{"compound": "TiMo2C2", "space_group": "R-3m", "method": "anisotropic Eliashberg theory in r2SCAN", "Tc (anisotropic Eliashberg, r2SCAN) [K]": 13.4}
{"compound": "LiAg2SbSeS3", "space_group": "P1, no. 1", "method": "DFT-r2SCAN", "r2SCAN high-frequency relative permittivity": 6.85}
{"compound": "Pb7Bi4Te13", "space_group": "P-1, no. 2", "system": "temperature: 300", "method": "r2SCAN+rVV10", "c-axis lattice thermal conductivity at 300 K from the Boltzmann transport equation with r2SCAN [W/(m K)]": 0.60}
{"compound": "NaLiTiOF4", "space_group": "Pnma, no. 62", "method": "r2SCAN+rVV10", "formation enthalpy [eV/atom]": -3.3}
{"compound": "CrB3", "space_group": "R-3m", "system": "(10-14) surface, no spin", "method": "DFT-r2SCAN", "surface energy σ [J m⁻²]": 2.4}
{"compound": "Al4ZrCN4", "space_group": "R3m, no. 160", "method": "DD-RSH-CAM with spin-orbit coupling", "calculated excess of the smallest direct bandgap over the fundamental bandgap at the DD-RSH-CAM level [eV]": 1.35}
{"compound": "ZnAl2As2Se", "space_group": "Cmc2_1, no. 36", "method": "r2SCAN+rVV10", "mass density [g/cm^3]": 4.26, "cohesive energy Ec [eV/atom]": 3.66}
{"compound": "GaSbO4", "space_group": "Cmmm, no. 65", "method": "DFT-r2SCAN", "V/N [A^3/atom]": 11}
{"compound": "LiInP", "space_group": "P-3m1", "system": "(0001) surface", "method": "DFT-r2SCAN", "surface energy σ [J m⁻²]": 0.4}
{"compound": "V3NiB5", "space_group": "Cmcm, no. 63", "method": "DFT-r2SCAN", "cohesive energy Ec [eV/atom]": 6.23, "density of states at the Fermi level [per eV per atom]": 0.386}
{"compound": "YIr3B", "space_group": "Pm-3m", "system": "(221) surface", "method": "r2SCAN+rVV10", "surface energy σ [J m⁻²]": 2.7}
{"compound": "GaSbCl6", "space_group": "P21/c", "method": "HSE06+D3", "V/N [A^3/atom]": 28, "measured": "volume = 29.48 Å³/atom (diffraction)"}
{"compound": "Fe2Pd", "space_group": "Fd-3m", "method": "DFT-r2SCAN", "bulk elastic modulus [GPa]": 173}
{"compound": "NaNbO3", "space_group": "R-3, no. 148", "system": "gap: HSE06, wavelength: 589, thickness: 500", "method": "r2SCAN with independent particles and HSE06's gap", "polarization-dependent absorption edge shift [eV]": 0.01, "α(589 nm) [per μm]": 0.00, "maximum theoretical power conversion efficiency (PCE) of a solar absorber layer 500 nm thick [%]": 0.0, "IPA optical dielectric constant": 3.82, "Abbe coefficient": 32.0}
{"compound": "Hf3Be2C4(10-17)", "space_group": "R-3m, no. 166", "method": "DFT-r2SCAN", "surface energy σ [J m⁻²]": 1.7}
{"compound": "CdZnGeSe4", "space_group": "I-4, no. 82", "method": "DFT-r2SCAN", "net magnetization [μB per atom]": 0.0}
{"compound": "MgTaN2(001)", "space_group": "I4_1/amd, no. 141", "method": "DFT-r2SCAN", "WF [eV]": 2.6}
{"compound": "NiAs-type IrSb(20-21)", "method": "DFT-r2SCAN", "WF [eV]": 4.7}
{"compound": "TiRuGe(11-21)", "space_group": "P-62m, no. 189", "method": "DFT-r2SCAN", "surface energy σ [J m⁻²]": 1.6}
{"compound": "V6FeSi", "space_group": "Pm-3", "method": "DFT-r2SCAN", "net magnetization [μB per atom]": 0.0}
{"compound": "Hf3TiNi4Ge4", "space_group": "Pm, no. 6", "method": "DFT-r2SCAN", "V/N [A^3/atom]": 15}
{"compound": "PbBi2Te2S2", "space_group": "R-3m", "method": "HSE06+D3", "formation enthalpy [eV/atom]": -0.4}
{"compound": "KHg2", "space_group": "Imma", "method": "DFT-r2SCAN", "minimum over directions of the r2SCAN phonon-limited resistivity ρ at 300 K [micro-ohm cm]": 48.54, "resistivity ratio of the least conductive to the most conductive direction at the r2SCAN level": 1.37, "phonon contribution to the resistivity at 77 K (Ziman formula, r2SCAN meta-GGA) [micro-ohm cm]": 14.13, "temperature coefficient of the phonon-limited resistivity at 300 K in r2SCAN [% per K]": 0.335, "Drude relaxation time at 300 K (r2SCAN) [fs]": 4.7, "intraband plasma energy at the r2SCAN level [eV]": 4.28}
{"compound": "Bi2O3F", "space_group": "Pn-3m, no. 224", "method": "r2SCAN+rVV10", "maximum atomic magnetic moment μ_max [Bohr magnetons]": 0.25, "saturation magnetization [T]": 0.12, "absolute value of the spin polarization at EF [%]": 67, "energy by which FM order is favored over the best competing order [meV per magnetic atom]": 10}